PdNb2S6, two-dimensional structure / GGA-PBE / work function: 5.65 eV
LiV2O2F3 (space group Cc) / PBE+U / lattice constant a: 10.67 Å / lattice constant b: 5.143 Å / lattice constant c: 7.145 Å / β of the conventional cell: 110.8 °
1T-SnSSe / PBE+D3(BJ) / elastic constant C33: 30.47 GPa / elastic constant C44: 10.86 GPa
bismuth ferrite (space group R3c), (0001)-plane biaxial strain: -1.5% / PBE+U (remark: not the ground state) / calculated band gap: 1.52 eV
SnS2 (space group Fd-3m) / GGA-PBE / Poisson's ratio (Hill average): 0.227 / longitudinal speed of sound in a polycrystal: 4.133 km/s / transverse speed of sound in a polycrystal: 2.456 km/s / elastic Debye temperature: 277.5 K
cubic STO, uniaxially strained by +0.8% along [110] / rigid-ion Morse (force field) / volume: 12.1 Å³/atom; vs experimental value: unstrained SrTiO3 (Pm-3m): volume = 11.91 Å³/atom (diffraction)
WMo3S4Se4 (space group P3m1), -1.5% uniaxial strain along [11-20] / PET-MAD-S 1.6+D3(BJ) (machine-learned potential) / energy relative to the unstrained cell: 2.726 meV/atom / uniaxial stress, positive in tension: -3.016 GPa
Ta5Pt3Si8 (space group Pm), (001)-plane biaxial strain: +1.5% / GGA-PBEsol / density of states within about 0.4 eV of the Fermi level: 0.411 states/eV per atom / energy relative to the unstrained cell: 4.882 meV/atom / mean in-plane stress, positive in tension: 3.437 GPa
CdSn2ZnO4 (space group Imm2), at 6 GPa / r²SCAN+D3(BJ) / hole mass (harmonic mean over directions): 0.356 m_e
TiZrPTe2, two-dimensional structure / r2SCAN meta-GGA / work function: 5.10 eV
W2ZrC3 (space group P-3m1) / PET-MAD-S 1.6 (machine-learned potential) (remark: without LO-TO splitting) / highest zone-center phonon frequency: 628 cm-1
ZrSn2O (space group Cmmm) / GGA-PBEsol / density of states within about 0.2 eV of the Fermi level: 0.379 states/eV per atom
InVN2Cl2 (space group Cm) / PBE+D3(BJ) / lattice constant a: 17.03 Å / lattice constant b: 3.328 Å / lattice constant c: 3.968 Å / density: 3.908 g/cm³ / mean distance to the nearest neighbour: 2.066 Å / β of the conventional cell: 90.48 °
CaB2CrO6 (space group R-3) / PET-OMat-S (machine-learned potential) / volume: 10.5 Å³/atom
Al3InN4 (space group Pm-3m), uniaxially strained by -1% along [110] / PBE0@PBE / calculated band gap: 3.99 eV
MgZnO2 (space group P4/mmm), (001)-plane biaxial strain: +1.5% / rigid-ion Morse (force field) / lowest optical phonon at the zone centre (negative if imaginary): 185.6 cm⁻¹
WVC2 (space group Pmm2) / PET-OMat-S (machine-learned potential) / bulk modulus: 337 GPa
InGaS2 (space group P-3m1) / PET-OMat-S+D3(BJ) (machine-learned potential) / shear modulus (Hill average): 18.79 GPa / Young's modulus (Hill average): 47.42 GPa / elastic constant C11: 90.44 GPa / elastic constant C12: 25.43 GPa / elastic constant C13: 11.79 GPa / elastic constant C33: 43.21 GPa
body-centered cubic molybdenum / r2SCAN meta-GGA / bulk modulus: 275 GPa; vs experimental value: bulk modulus = 273 GPa (bcc, powder, 300 K, synchrotron XRD in diamond anvil cell)
FePtPdNi (space group Pmm2), +3.6% biaxial (001) strain at constant perpendicular cell length / MACE-MPA-0 (machine-learned potential) / energy relative to the unstrained cell: 44.00 meV/atom / mean in-plane stress, positive in tension: 12.95 GPa
monoclinic indium monoselenide, (001)-plane biaxial strain: +3.6% / PBE+D3(BJ) / lattice constant a: 12.32 Å / lattice constant b: 4.290 Å / lattice constant c: 4.219 Å / density: 6.200 g/cm³ / mean distance to the nearest neighbour: 2.702 Å / shortest distance from In to its first shell of neighbours: 2.702 Å; vs experimental value: unstrained InSe (phase not stated): density = 5560 kg/m³
Fe6TeSe5 (space group R3), at 4 gigapascals / DFT-LDA / largest spin moment on one atom: 2.773 μB
B2 TaW / PET-OMat-S (machine-learned potential) / shear modulus (Hill average): 65.90 GPa / Young's modulus (Hill average): 180.9 GPa / elastic constant C11: 336.5 GPa / elastic constant C12: 186.3 GPa / elastic constant C44: 60.38 GPa / Poisson's ratio (Hill average): 0.372
ScInO3 (space group R32) / DFT-LDA (remark: doubtful: it includes the strain energy of another functional's geometry) / formation energy: -2.89 eV/atom
BiCuCoSn (space group P3m1) / DFT-LDA / density of states within about 0.2 eV of the Fermi level: 0.582 states/eV per atom / mean Fermi velocity: 5.181 10⁵ m/s
tetragonal perovskite LiLaTi2O6 / GGA-PBE (remark: doubtful) / hole mass (harmonic mean over directions): 1.262 m_e
W2S3Se (space group P3m1), (0001)-plane biaxial strain: +0.5% / PBE+D3(BJ) / calculated band gap: 0.82 eV
WMo (space group Cmmm), uniaxially strained by +1.5% along [001] / GGA-PBEsol / density of states within about 0.2 eV of the Fermi level: 0.527 states/eV per atom / mean Fermi velocity: 8.043 10⁵ m/s / uniaxial stress, positive in tension: 5.040 GPa
InLiO (space group P4/mmm), (001)-plane biaxial strain: +0.5% / DFT-LDA / volume: 12.9 Å³/atom
Ga4Br7 (space group R-3m), (0001)-plane biaxial strain: -0.75% / r2SCAN meta-GGA / hole mass (harmonic mean over directions): 2.453 m_e / energy relative to the unstrained cell: 0.529 meV/atom / mean in-plane stress, positive in tension: -0.276 GPa
Ge3Si (space group P-6m2), +2% strain along the [0001] axis, no transverse cell relaxation / GGA-PBE / energy relative to the unstrained cell: 4.251 meV/atom / uniaxial stress, positive in tension: 2.754 GPa
Ca4SnBi (space group P4mm) / GGA-PBE / lowest optical phonon at the zone centre (negative if imaginary): 55.40 cm⁻¹